Simulation summary

Within PBEsol, SnLa₂BaO₆ (space group R3, No. 146) (-3% uniaxial strain along [0001]) (remark: without LO-TO splitting) is found to have a top zone-centre optical mode of 559 cm⁻¹.

ordered NbRhSb₀.₂₅P₀.₇₅ (space group P4̄3m, No. 215) was studied in PBEsol (remark: without LO-TO splitting), where its top zone-centre optical mode equals 293 cm⁻¹.

Within r2SCAN, Nb2TiSiC4 (space group P3m1) (+1.6% uniaxial strain along [11-20]) is found to have a frequency of the lowest Γ-point optical mode (negative values denote imaginary frequencies) of 90.16 cm⁻¹.

Pd₃Na₂O₄ (space group Immm, No. 71) (+2% uniaxial strain along [001], other dimensions held) was studied in PBEsol, where its frequency of the lowest Γ-point optical mode (negative values denote imaginary frequencies) equals 73.09 cm⁻¹.

AuCa₂ (space group Cmce, No. 64) was studied in HISS, where its density of states within about 0.2 eV of the Fermi energy equals 0.590 states/eV per atom.

hexagonal tungsten silicide (space group P6₂22, No. 180) (+1.6% uniaxial strain along [11-20]) was studied in N12, where its cell volume per atom equals 13.5 Å^3/atom. When unstrained WSi2 (I4/mmm) is measured, the volume is 13.48 Å³/atom (diffraction).

Within r2SCAN, TiHgCu₂Se₂Te₂ (space group Fmm2, No. 42) is found to have a cell volume per atom of 26.0 Å^3/atom.

InMoCa₂N (space group P4/mmm, No. 123) was studied in HSE06, where its polycrystalline transverse sound velocity equals 3.183 km s⁻¹ and its θ_D from the mean sound velocity equals 379.5 K.